{"compound": "Co2GaLi3O6", "space_group": "C2/m", "method": "r2SCAN+U, of the electrons alone, at long wavelengths", "birefringence": 0.399, "refractive index": 2.147}
{"compound": "ordered Ga0.5Al0.5Se", "space_group": "P-6m2", "method": "ensemble Monte Carlo (on r2SCAN's valleys corrected by HSE06)", "drift velocity of electrons at 20 kV/cm [10⁷ cm/s]": 0.147}
{"compound": "HfMoSb4", "space_group": "Cm", "method": "HSE06", "volume [Å³ per atom]": 22.7}
{"compound": "B2Gd3Ni7", "space_group": "P63/mmc", "system": "(10-13) face", "method": "r²SCAN", "surface energy [J/m²]": 1.73}
{"compound": "CdSiP2 (cadmium silicon diphosphide)", "space_group": "I-42d", "method": "r²SCAN", "volume [Å³ per atom]": 21.2}
{"compound": "RuB2 (ruthenium diboride)", "space_group": "P6/mmm", "method": "r2SCAN, from the Fermi surface", "mean plasma frequency [eV]": 6.15}
{"compound": "K2WO4 (potassium orthotungstate)", "space_group": "C2/m", "system": "(001) face", "method": "r²SCAN", "surface energy [J/m²]": 0.26}
{"compound": "CdTl2GePo4", "space_group": "I-42m", "method": "Boltzmann equation in r2SCAN+rVV10", "mean width of the phonons, as a share of their frequency, at 300 K by the Boltzmann equation in r2SCAN [%]": 8.10}
{"compound": "PtTe2", "space_group": "P-3m1", "method": "r2SCAN+rVV10", "computed band gap [eV]": 0.00, "measured": "PtTe2 (layered 1T, P-3m1): band gap = 0.5 eV (monolayer, scanning tunneling spectroscopy)"}
{"compound": "cubic LaAlO3", "space_group": "Pm-3m", "method": "HSE06", "computed band gap [eV]": 4.86, "measured": "LaAlO3 (amorphous): band gap = 5.6 eV"}
{"compound": "Ce6NbO12", "space_group": "R-3", "method": "r²SCAN", "density [g/cm³]": 6.48, "energy above competing phases [meV/atom]": -15, "cohesive energy [eV/atom]": 7.03, "states at Fermi level [per eV per atom]": 0.92}
{"compound": "AuSiTh", "space_group": "P-6m2", "method": "r²SCAN", "spread of the superconducting gap over the Fermi surface in r2SCAN [%]": 38, "coherence length without defects in r2SCAN [nm]": 35, "London penetration depth without defects in r2SCAN [nm]": 83, "product of λ and the phonons' mean square energy [meV²]": 144.8, "logarithmic mean energy of the phonons that couple in r2SCAN [meV]": 6.8}
{"compound": "Cd4Se3S", "space_group": "Pmn21", "system": "(230) surface", "method": "r2SCAN+rVV10", "surface energy [J/m²]": 0.46}
{"compound": "brannerite-type magnesium metavanadate", "system": "temperature: 300", "method": "r²SCAN", "lattice thermal conductivity along c at 300 K by the Boltzmann equation in r2SCAN [W/(m K)]": 4.49}
{"compound": "CrVO4 (chromium(III) vanadate)", "space_group": "C2/m", "method": "r2SCAN+U", "density [g/cm³]": 4.08, "energy above competing phases [meV/atom]": 31}
{"compound": "Ca2Ti3O8", "space_group": "C2/m", "method": "Boltzmann equation in r2SCAN", "share of the lattice thermal conductivity that is tunnelling between modes at 300 K by the Boltzmann equation in r2SCAN [%]": 26.00, "ratio of the best direction's lattice thermal conductivity to the worst's at 300 K by the Boltzmann equation in r2SCAN": 1.20, "lattice thermal conductivity in its worst direction at 300 K by the Boltzmann equation in r2SCAN [W/(m K)]": 2.77, "mean width of the phonons, as a share of their frequency, at 300 K by the Boltzmann equation in r2SCAN [%]": 7.10, "mean lattice thermal conductivity in r2SCAN at 300 K [W/(m K)]": 3.06}
{"compound": "In2TiO5 (indium titanate)", "space_group": "Pnma", "system": "NSP calculation", "method": "r²SCAN", "computed least direct gap [eV]": 2.78}
{"compound": "Ba2Ga2O5", "space_group": "Pbca", "method": "HSE06", "net moment [μB per atom]": 0.00}
{"compound": "Ag2CdGeTe4", "space_group": "I-4", "method": "HSE06 with spin-orbit coupling where it matters, at 300 K", "density-of-states mass of the electrons in HSE06 [mₑ]": 0.08}
{"compound": "layered hexagonal MgMoN2", "method": "strained cells' levels (r2SCAN, without spin-orbit coupling)", "holes' deformation potential [eV]": 2.8}
{"compound": "HoGa", "space_group": "Cmcm", "method": "optB86b-vdW", "energy of formation [eV per atom]": -0.65}
{"compound": "Al2Ca3O12Si3 garnet", "method": "r2SCANh", "volume [Å³ per atom]": 10.3, "measured": "volume = 10.40 Å³/atom (diffraction)"}
{"compound": "Ge5Mn12", "space_group": "R32", "system": "(0001) face", "method": "r²SCAN", "surface energy [J/m²]": 1.47}
{"compound": "Y5Si3H", "space_group": "P63/mcm", "method": "r2SCAN, for the best-conducting or the mean polarisation", "remark": "above a zero of ε1 at 0.58 eV that is too damped to count", "energy of the lowest plasmon for the best-conducting or the mean polarisation [eV]": 14.66}
{"compound": "Zr2V2C3", "space_group": "C2/m", "system": "(31-1) surface", "method": "r²SCAN", "surface energy [J/m²]": 2.03}
{"compound": "Cu2CdGeTe4", "space_group": "I-42m", "system": "(001) surface", "method": "r²SCAN", "remark": "may be polar", "surface energy [J/m²]": 0.77}
{"compound": "GaInO7Zn4", "space_group": "P63/mmc", "method": "r²SCAN", "shear modulus [GPa]": 53, "Young's modulus [GPa]": 144}
{"compound": "Mg3MoN4", "space_group": "Pmn21", "method": "r2SCAN+rVV10", "net moment [μB per atom]": 0.00}
{"compound": "fluoroperovskite caesium calcium fluoride", "system": "temperature: 300", "method": "Boltzmann equation in the hybrid HSE06", "mean lattice thermal conductivity at 300 K by the Boltzmann equation in HSE06 [W/(m K)]": 2.79, "lattice thermal conductivity in its worst direction at 300 K by the Boltzmann equation in HSE06 [W/(m K)]": 2.79, "ratio of the best direction's lattice thermal conductivity to the worst's at 300 K by the Boltzmann equation in HSE06": 1.00, "mean width of the phonons, as a share of their frequency, at 300 K by the Boltzmann equation in HSE06 [%]": 4.80, "share of the lattice thermal conductivity that is tunnelling between modes at 300 K by the Boltzmann equation in HSE06 [%]": 9.24}
{"compound": "Ba2HgS3", "space_group": "Pnma", "method": "HSE06", "computed least direct gap [eV]": 2.37}
{"compound": "MgO4Sc2", "space_group": "Fd-3m", "method": "DD-RSH-CAM", "computed band gap [eV]": 7.63}
{"compound": "Al2FeLi3O6", "space_group": "C2/m", "method": "HSE06", "remark": "the magnetic order is undecided", "net moment [μB per atom]": 0.00}